DFT results

Ga2Al2P3Sb [R3m] was studied in GGA-PBEsol (remark: without LO-TO splitting), where its highest Γ-point phonon frequency equals 434 cm-1.

Within rVV10, AtCl3 [Cmc21] (remark: doubtful: it relaxed to a cell whose proportions differ from the given one's by over 8%; without LO-TO splitting) is found to have a highest Γ-point phonon frequency of 291 cm-1.

Within GGA-PBEsol, CdPb3Te4 [Pmm2, no. 25] (remark: without LO-TO splitting) is found to have a highest Γ-point phonon frequency of 121 cm-1.

RhNi2Sn [P4/mmm] was studied in MACE-MPA-0 (machine-learned potential) (remark: without LO-TO splitting), where its highest Γ-point phonon frequency equals 220 cm-1.

As measured, unstrained Cu2ZnSnSe4 (I-4) has a highest zone-centre phonon of 236 cm⁻¹ (powder, Raman). Within r²SCAN, kesterite Cu2ZnSnSe4 [I-4] (-1% biaxial strain in the (001) plane) (remark: without LO-TO splitting) is found to have a highest Γ-point phonon frequency of 229 cm-1.

AuMgSe4Zn2 [I-42m, no. 121] (+1.2% biaxial strain in the (001) plane) was studied in PET-OMAD-S (machine-learned potential) (remark: without LO-TO splitting), where its highest Γ-point phonon frequency equals 290 cm-1.

Within SOGGA, Ta3In [P4/mmm] (remark: without LO-TO splitting) is found to have a highest Γ-point phonon frequency of 187 cm-1.

Within r²SCAN, BaSr4N2Se2 [C2/m] (remark: without LO-TO splitting) is found to have a highest Γ-point phonon frequency of 380 cm-1.

Within PET-MAD-S 1.6 (machine-learned potential), ordered Ga0.8Al0.2P0.6As0.4 [R3m, no. 160] (remark: without LO-TO splitting) is found to have a highest Γ-point phonon frequency of 445 cm-1.

Within PET-MAD-S 1.6+D3(BJ) (machine-learned potential), ordered In0.6Al0.4As0.2Sb0.8 [R3m, no. 160] (remark: without LO-TO splitting) is found to have a highest Γ-point phonon frequency of 356 cm-1.

Within GGA-PBEsol, La3NOS2 [C2/m] (+2.25% shear strain between [100] and [010]) (remark: without LO-TO splitting) is found to have a highest Γ-point phonon frequency of 530 cm-1.

O5P2Rb2S [Imm2, no. 44] (on the lattice of Cs2P2SO5) was studied in GGA-PBEsol (remark: without LO-TO splitting), where its highest Γ-point phonon frequency equals 1221 cm-1.

Within r²SCAN, HfMgN4Sc2 [P2/m, no. 10] (remark: without LO-TO splitting) is found to have a highest Γ-point phonon frequency of 689 cm-1.

Within rigid-ion Morse (force field), Al2MgO6Ti [R3, no. 146] (-2.4% uniaxial strain along [0001]) (remark: without LO-TO splitting) is found to have a highest Γ-point phonon frequency of 872 cm-1.

AuCdCs2I [P4/nmm, no. 129] (at 4 GPa) was studied in GGA-PBEsol (remark: without LO-TO splitting), where its highest Γ-point phonon frequency equals 132 cm-1.

LaOsSi3 [I4mm, no. 107] (-3% biaxial strain in the (001) plane) was studied in optB88-vdW (remark: without LO-TO splitting), where its highest Γ-point phonon frequency equals 409 cm-1.

Within r²SCAN, CsKLi2ZrS4 [P2] (remark: without LO-TO splitting) is found to have a highest Γ-point phonon frequency of 450 cm-1.

H2S3SeY2 [Pm, no. 6] (-1.5% uniaxial strain along [010]) was studied in rVV10 (remark: without LO-TO splitting), where its highest Γ-point phonon frequency equals 2531 cm-1.

IrSnTe [P21/c] (-4.5% biaxial strain in the (001) plane, other dimensions held) was studied in r²SCAN (remark: without LO-TO splitting), where its highest Γ-point phonon frequency equals 258 cm-1.

In the lab, unstrained O2Pt (α, P-3m1) shows a highest zone-centre phonon of 560 cm⁻¹ (Eg, highest of Raman-active modes only, Raman scattering). Within PET-OMAD-S+D3(BJ) (machine-learned potential), beta-O2Pt [Pnnm, no. 58] (-3% uniaxial strain along [001]) (remark: without LO-TO splitting) is found to have a highest Γ-point phonon frequency of 706 cm-1.

Within MACE-MPA-0 (machine-learned potential), InY2Zn [P4/mmm, no. 123] (-2.4% uniaxial strain along [001]) (remark: without LO-TO splitting) is found to have a highest Γ-point phonon frequency of 143 cm-1.

CaF6Rb2Zn [Fm-3m, no. 225] was studied in SevenNet-l3i5+D3(BJ) (machine-learned potential) (remark: without LO-TO splitting), where its highest Γ-point phonon frequency equals 490 cm-1.

Within BEEF-vdW, LaNaOSe [P4/nmm] (remark: without LO-TO splitting) is found to have a highest Γ-point phonon frequency of 435 cm-1.

AlGaTe5 [I-4, no. 82] was studied in r²SCAN (remark: without LO-TO splitting), where its highest Γ-point phonon frequency equals 326 cm-1.

GaIn2P3 [I-4m2, no. 119] (at 2 GPa) was studied in GGA-PBEsol (remark: without LO-TO splitting), where its highest Γ-point phonon frequency equals 352 cm-1.

Experimentally, unstrained HgSe (F-43m) has a highest zone-centre phonon of 133 cm⁻¹ (90 K, Raman scattering). zinc-blende HgSe [F-43m] (-1.5% uniaxial strain along [111]) was studied in DFT-LDA (remark: without LO-TO splitting), where its highest Γ-point phonon frequency equals 139 cm-1.

F6SrZr [Fm-3m, no. 225] was studied in SevenNet-l3i5 (machine-learned potential) (remark: without LO-TO splitting), where its highest Γ-point phonon frequency equals 613 cm-1.

N3YZr2 [I4/mmm, no. 139] (-1% biaxial strain in the (001) plane) was studied in HSE (remark: without LO-TO splitting), where its highest Γ-point phonon frequency equals 513 cm-1.

Cd2HgSSe2 [Cmc21, no. 36] was studied in GGA-PBEsol (remark: without LO-TO splitting), where its highest Γ-point phonon frequency equals 271 cm-1.

ordered Hg0.2Zn0.8Se0.2Te0.8 [Cm, no. 8] (+1.5% biaxial strain in the (001) plane, other dimensions held) was studied in GGA-PBEsol (remark: without LO-TO splitting), where its highest Γ-point phonon frequency equals 198 cm-1.

Experiment gives CuInS2 (I-42d) a highest zone-centre phonon of 328 cm⁻¹ (infrared spectroscopy). Within PET-OMAD-S+D3(BJ) (machine-learned potential), chalcopyrite CuInS2 [I-42d, no. 122] (remark: without LO-TO splitting) is found to have a highest Γ-point phonon frequency of 332 cm-1.

Bi2Cs2SrZn [P-4m2, no. 115] was studied in r²SCAN (remark: without LO-TO splitting), where its highest Γ-point phonon frequency equals 146 cm-1.